Simulation summary

Crystal	Space group	Functional	Remark	Result	lab value
VZrTi₂Ge₂	P4̄m2, no. 115	TM	-	mean density of states in a window of roughly ±0.4 eV centred on E_F 0.820 states/eV per atom; alloy formation enthalpy from the P4/nmm parent compounds TiVGe and TiZrGe 35.06 meV atom⁻¹	-
Al₂Cu₃Ni	P3̄m1, no. 164	MS2	-	mean density of states in a window of roughly ±0.2 eV centred on E_F 0.514 states/eV per atom	-
Al2Si2O7	C2/m	r2SCAN+D4	-	formation energy per atom -3.2 eV per atom	Al2Si2O7 (metakaolinite): formation enthalpy = -3341 kJ/mol (298 K)
baddeleyite-type TiO2	P21/c	CHGNet 0.3.0 (machine-learned potential)	-	V/N 10 Å³/atom	volume = 8.68 Å³/atom (diffraction)
SnIrSe₄	P1̄, no. 2	rVV10	-	mean density of states in a window of roughly ±0.4 eV centred on E_F 0.652 states/eV per atom	-
PbMgSnSe3	Imm2	DFT-PBEsol	-	calculated smallest valence-to-conduction band gap at the same k-point 0.772 eV	-
Nb₃TiS₈	R3m, no. 160	PBEsol+SOC	-	magnetic moment per atom 0.1 μ_B/atom	-
Au₂LaSi₂	I4/mmm, no. 139	DFT-r2SCAN	-	mean density of states in a window of roughly ±0.2 eV centred on E_F 0.264 states/eV per atom	-
Zn₂GeTe₄	I4̄2m, no. 121	rev-vdW-DF2	-	V/N 31 Å³/atom	-
Ti₄Ta₂CN₂	C2, no. 5	DFT-r2SCAN	-	total EPC strength λ 0.684; electronic mean free path at T = 300 K 1.982 nm	-
Ta3NbV2N6	P-6	DFT-r2SCAN	-	phonon resistivity ρ_ph perpendicular to c at T = 300 K 17.48 uOhm cm; c-axis electron-phonon resistivity at 300 K 19.70 uOhm cm; total EPC strength λ 0.123; electronic mean free path at T = 300 K 20.45 nm	-
Si₂Ge₃C	Cm, no. 8	PET-OMAD-S (machine-learned potential)	-	Debye temperature from elastic wave velocities 466.0 K	-
YLaSb₂B₂N₂	P4mm, no. 99	PET-OMat-S (machine-learned potential)	-	minimum optical phonon frequency ω_min at the Γ point (imaginary modes negative) -180.6 1/cm	-
SnO₂	P2₁, no. 4	DFT-HSE06	doubtful: this method may have relaxed the cell to another structure than the given one	calculated smallest valence-to-conduction band gap at the same k-point 4.029 eV	SnO2 (P42/mnm): band gap = 3.6 eV (n-type)
Li₃Zn	Pm3̄m, no. 221	rMS-RPBEl	-	calculated energy gap 0.0 eV	-
Ti₃N₄	C2/m, no. 12	DFT-PBEsol	doubtful: the gap is so narrow that the bands may be inverted	directionally averaged hole effective mass (harmonic mean) 0.481 mₑ	-